First-principles data

## Mo2SeTe3, sheet, +0.75% biaxial strain in its plane
rSCAN results
remark: doubtful
electron work function: 4.63 eV

## hexagonal La2O3 in P-3m1, -3% biaxial strain in the (0001) plane
PET-MAD-S 1.6 (machine-learned potential) results
mean atomic volume: 15.8 Å³ per atom
experiment: unstrained La2O3 (Ia-3): volume 18.62 Å³/atom (diffraction)

## Pb3HfTi2O9 in P4mm
MACE-MPA-0 (machine-learned potential) results
formation energy: -2.54 eV per atom

## Co6OF11 in Amm2
r2SCAN meta-GGA results
magnetic moment: 0.06 Bohr magnetons per atom

## Zn2SeS in P-4m2, -1% biaxial strain in the (001) plane
DFT (PBEsol) results
mean atomic volume: 20.6 Å³ per atom

## SiGe in Ama2, [001]–[010] shear strain: +3%
GFN1-xTB (tight binding) results
E_strained − E_unstrained: 3.144 meV atom⁻¹
shear stress: 1.450 GPa

## PtRuCuAl in Pmmm, 9 GPa
DFT (PBEsol) results
mean atomic volume: 12.7 Å³ per atom

## Pb3S2Se in Cmmm
DFT (PBEsol) results
directionally averaged hole effective mass (harmonic mean): 0.122 m₀

## TiTaAl6 in Cmmm
DFT-LDA results
average DOS within approximately ±0.2 eV of the Fermi level: 0.290 states/eV per atom

## HfNbMo2C2 in P3m1
DFT (PBEsol) results
formation energy: -0.44 eV per atom

## AgTlSe in Pnma
DFT (PBEsol) results
bulk modulus B0: 54 GPa

## ZrO2 in P42/nmc
PET-OMat-S+D3(BJ) (machine-learned potential) results
Voigt–Reuss–Hill shear modulus: 74.81 GPa
VRH Young's modulus: 197.2 GPa
c11: 364.6 GPa
c12: 212.7 GPa
c13: 60.43 GPa
c33: 286.0 GPa
experiment: Young's modulus 210 GPa (tetragonal, ceramic, Y2O3-stabilised (Y-TZP)); ZrO2 (monoclinic, P21/c): shear modulus 96 GPa (polycrystal, 298 K)

## LuScInN3 in Imm2
DFT (PBEsol) results
transverse sound velocity vt of the polycrystalline aggregate: 3.749 km/s
Debye temperature ΘD from the average sound velocity: 535.8 K

## B20 NiSi in P213
DFT-LDA results
mean atomic volume: 10.8 Å³ per atom
experiment: NiSi (Pnma): volume 12.15 Å³/atom (diffraction)

## ScGaIn2O6 in R3, +5.4% shear strain between [11-20] and [0001]
PET-OMat-S+D3(BJ) (machine-learned potential) results
E_strained − E_unstrained: 7.171 meV atom⁻¹
shear stress: 3.510 GPa

## hcp Cd in P63/mmc, 2 GPa
PET-OMat-S (machine-learned potential) results
remark: without LO-TO splitting
highest phonon wavenumber at q = 0 (without LO–TO splitting): 130 cm⁻¹

## MnCuTe2 in P-3m1
DFT (PBEsol) results
mean atomic volume: 20.6 Å³ per atom

## SbB5N6 in P-6m2
r2SCAN+D3(BJ) results
average DOS within approximately ±0.4 eV of the Fermi level: 0.149 states/eV per atom

## TaSiC2 in P3m1
revPBE results
average DOS within approximately ±0.2 eV of the Fermi level: 0.277 states/eV per atom

## Sn2Ge3Si3 in Cm, +2.4% strain applied along the [100] axis
DFT-LDA results
calculated Eg: 0.00 eV

## Ni3Zn3GaSb in Amm2
SevenNet-l3i5 (machine-learned potential) results
formation energy: -0.11 eV per atom

## SiO2 in P3121, at 5 GPa
DFT (PBE) results
mean atomic volume: 12.0 Å³ per atom
experiment: SiO2 (P3221) at ambient pressure: volume 12.57 Å³/atom (diffraction)

## Sn in Pm-3m
DFT (PBE) results
average DOS within approximately ±0.2 eV of the Fermi level: 0.598 states/eV per atom
⟨vF⟩: 13.26 10⁵ m/s
Voigt–Reuss–Hill shear modulus: 12.67 GPa
VRH Young's modulus: 34.85 GPa
c11: 104.8 GPa
c12: 17.11 GPa
experiment: Sn (I41/amd): shear modulus 18.4 GPa (cast); Sn (β, I41/amd): Young's modulus 50 GPa (298 K)

## Tl2SnPbI6 in P4/mmm, in the unit cell of Cs2SnPbI6
GW (G0W0 from PBE) results
calculated Eg: 1.00 eV

## NaCuO in I4/mmm
DFT-LDA results
conduction-band effective mass: 0.61 m₀

## tetragonal PbTiO3 in P4mm, -1.6% strain applied along the [001] axis
DFT (PBE) results
εs: 35.2
experiment: unstrained PbTiO3 (tetragonal perovskite, P4mm): static permittivity 200 (298 K)

## rock salt TiN in Fm-3m, (001) plane strained biaxially by -2%
RPBE results
mean atomic volume: 9.5 Å³ per atom
experiment: unstrained TiN (Fm-3m): volume 9.49 Å³/atom (diffraction)

## Ni in Im-3m
DFT (PBEsol) results
mean atomic volume: 10.4 Å³ per atom
experiment: Ni (Fm-3m): volume 10.94 Å³/atom (diffraction)

## LaAlPb in I41md
DFT (PBEsol) results
formation energy: -0.40 eV per atom

## IrPtCoAl3 in P4mm, +1.6% uniaxial strain along [100], other dimensions held
DFT (PBEsol) results
mean nearest-neighbour distance: 2.552 angstrom
shortest bond length from Ir to its first coordination sphere: 2.595 angstrom
longest Ir bond length in the first coordination shell: 3.031 angstrom

## SnSi5C6 in C2
GFN1-xTB (tight binding) results
longitudinal wave velocity of the polycrystalline aggregate: 9.503 km/s
transverse sound velocity vt of the polycrystalline aggregate: 5.564 km/s
Debye temperature ΘD from the average sound velocity: 812.9 K

## Sb2STe2 in R3m
HSE06@PBE results
calculated lowest direct bandgap: 0.644 eV